First-principles data

We ran DFT-PBEsol on B2 rhodium aluminide in Pm3̄m, cubic and found that its density of states within about 0.2 eV of the Fermi energy is 0.269 states/eV per atom, its mean carrier speed at the Fermi energy is 5.708 10⁵ m/s, its shear modulus (VRH average) is 100.0 GPa, its Hill-averaged Young's modulus is 259.6 GPa, its elastic stiffness coefficient c11 is 314.5 GPa and its elastic stiffness coefficient c12 is 162.6 GPa.
We ran WC on IrRhAl₂ in P3m1, trigonal and found that its density of states within about 0.2 eV of the Fermi energy is 0.694 states/eV per atom and its mean carrier speed at the Fermi energy is 4.502 10⁵ m/s.
When metallic lithium in Fm3̄m, cubic (+2.4% (110) biaxial strain) is calculated with optB86b-vdW, the density of states within about 0.2 eV of the Fermi energy is 0.493 states/eV per atom, the mean carrier speed at the Fermi energy is 8.079 10⁵ m/s, the direction-averaged ωp is 6.541 eV, the (ρλ)_avg over directions is 9.813 10⁻¹⁶ Ω m² and the direction-averaged in-plane stress σip (positive for tension) is 0.517 GPa. As measured, unstrained Li (Im-3m) has a plasma energy of 6.4 eV (by fitting optical data).
When hexagonal PtSn (P = 6 GPa) is calculated with DFT-PBEsol, the density of states within about 0.2 eV of the Fermi energy is 0.346 states/eV per atom, the mean carrier speed at the Fermi energy is 10.03 10⁵ m/s, the shear modulus (VRH average) is 49.30 GPa, the Hill-averaged Young's modulus is 135.4 GPa, the elastic stiffness coefficient c11 is 215.2 GPa and the elastic stiffness coefficient c12 is 172.8 GPa.
We ran PW91 on MoP in P-6m2 (+0.8% uniaxial strain along [0001]) and found that its density of states within about 0.2 eV of the Fermi energy is 0.402 states/eV per atom, its mean carrier speed at the Fermi energy is 6.049 10⁵ m/s, its elastic strain energy is 1.112 meV atom⁻¹ and its σ_uniaxial (tensile > 0) is 3.038 GPa.
When Ni3CuIn2 in P-6m2 (on the lattice of Ni3AgIn2) is calculated with DFT-PBEsol, the density of states within about 0.2 eV of the Fermi energy is 0.594 states/eV per atom, the direction-averaged ωp is 4.054 eV, the ωp (basal plane) is 3.664 eV, the Drude plasma frequency for light polarized along c is 4.740 eV, the (ρλ)_avg over directions is 13.46 10⁻¹⁶ Ω m² and the in-plane ρλ product is 15.42 10⁻¹⁶ Ω m².
When MgSc in Pm3̄m, cubic (with the lattice vectors of MgAg) is calculated with DFT-r2SCAN, the density of states within about 0.2 eV of the Fermi energy is 0.991 states/eV per atom and the mean carrier speed at the Fermi energy is 3.497 10⁵ m/s.
When LiGa2 in Fm-3m is calculated with DFT-PBEsol, the density of states within about 0.2 eV of the Fermi energy is 0.362 states/eV per atom, the mean carrier speed at the Fermi energy is 12.02 10⁵ m/s, the shear modulus (VRH average) is 8.57 GPa, the Hill-averaged Young's modulus is 24.04 GPa, the elastic stiffness coefficient c11 is 50.32 GPa and the elastic stiffness coefficient c12 is 36.85 GPa.